Calculated properties

Calculations on CrB-type calcium monosilicide (+1.6% (001) biaxial strain) with PET-OMAD-S (machine-learned potential) yield a volume of 24 Å³ per atom. Experiment gives unstrained CaSi (Cmcm) a volume of 24.22 Å³/atom (diffraction).